Simulation summary

[r²SCAN] trigonal barium disilicide (112̄0) surface (#164), slab thickness = 6.1 Å (remark: doubtful: it includes the strain energy of another functional's geometry): surface energy = 0.58 J/m²
[PBEsol] Pt₃PdSe₄S₄ (#2) (remark: doubtful): hole mass (harmonic mean over directions) = 0.665 m_e
[LDA] Sn₂Ti₂S₅Se₃ (#6): density of states within about 0.4 eV of the Fermi level = 0.292 states/eV per atom
[SevenNet-l3i5 (machine-learned potential)] ScInCu₂O₄ (112̄0) surface (#164), slab thickness = 4.9 Å: surface energy = 0.91 J/m²
[PBEsol] InLuO₃ (#148): volume = 13.2 Å³ per atom
[PBEsol] TaIrO4 (Pmn21), V substituting for Ta, 1 in 4: lattice constant a = 3.100 Å, lattice constant b = 9.235 Å, lattice constant c = 4.602 Å, mean distance from the doped site to its 6 nearest neighbours = 2.021 Å, change in volume per atom = -1.864 %
[LDA] rock-salt NaBr (Fm-3m), (110) surface, 8.4 Å film: electron affinity = 2.57 eV [experiment: NaBr (Fm-3m): electron affinity 0.4 eV (experimental parameter quoted from the review by Poole et al.)]
[rev-vdW-DF2] Pt4TeSSe6 (Pm): density of states within about 0.4 eV of the Fermi level = 0.275 states/eV per atom
[SevenNet-0 (machine-learned potential)] ZnMgF₄ (#65): shear modulus (Hill average) = 39.05 GPa, Young's modulus (Hill average) = 102.8 GPa
[PBE] SnCdF₆ (#148), neutral Sn antisite on the Cd site (Sn(Cd)), 32 atoms/cell: calculated widest gap near the Fermi level = 2.342 eV, calculated gap between filled and empty levels = 2.342 eV
[rev-vdW-DF2] InAg₃ (101̄0) surface (#164), slab thickness = 7.8 Å: work function = 4.45 eV
[r2SCAN+rVV10] rhombohedral bismuth iodide, 2D form, 1-layer-thick film: ionization potential = 6.74 eV [experiment: BiI3 (R-3): ionisation energy 6.3 eV (film, ultraviolet photoelectron spectroscopy)]